Computed values

cubic HgTe by PET-MAD-S 1.6+D3(BJ) (machine-learned potential) => bulk elastic modulus 41 GPa; vs measured: bulk modulus = 42.3 GPa
Zr3GeO8 (Cmmm), on the lattice of Sn3GeO8 by rigid-ion Morse (force field) => bulk elastic modulus 347 GPa
Ti4GeSi (No. 187) by DFT (PBE) => bulk elastic modulus 137 GPa
fct FePt by DFT (PBEsol) => bulk elastic modulus 234 GPa; vs measured: FePt (L1_0 tetragonal, P4/mmm): bulk modulus = 231 GPa (300 K, high-pressure synchrotron powder XRD)
Hg4MgSeTe4 (No. 82) by SevenNet-l3i5 (machine-learned potential) => bulk elastic modulus 36 GPa
Hg5S3Se2 (No. 119) by PET-OMat-S (machine-learned potential) => bulk elastic modulus 45 GPa
MnFePtNi (Pmmm) by PET-OMat-S (machine-learned potential) => bulk elastic modulus 110 GPa
B3AlP4 (No. 115) by PET-OMAD-S+D3(BJ) (machine-learned potential) => bulk elastic modulus 138 GPa
Sc2GaAlO6 (Cm) by MACE-MPA-0 (machine-learned potential) => bulk elastic modulus 122 GPa
PdPtSi2 (No. 11) by MACE-MPA-0 (machine-learned potential) => bulk elastic modulus 164 GPa
LaNiCdSi (No. 65) by SevenNet-0 (machine-learned potential) => bulk elastic modulus 77 GPa
BiSbSe3 (No. 160) by PBEsol+D3 => bulk elastic modulus 52 GPa
WMoSe4 (No. 164) by rVV10 => bulk elastic modulus 51 GPa
InScO3 (No. 221) by SevenNet-l3i5 (machine-learned potential) => bulk elastic modulus 121 GPa
BiRuO3 (No. 161) by DFT (PBE) => bulk elastic modulus 144 GPa
NiZrF6 (Fm-3m) by PET-OMat-S (machine-learned potential) => bulk elastic modulus 84 GPa